BaSm2NiO5 (Immm): theory against experiment

### Volume
| source | value | notes |
|---|---|---|
| measured | 14.36 Å³/atom | diffraction |
| r2SCAN+U | 14.39 Å³/atom | calculated |
| r2SCAN | 14.34 Å³/atom | calculated |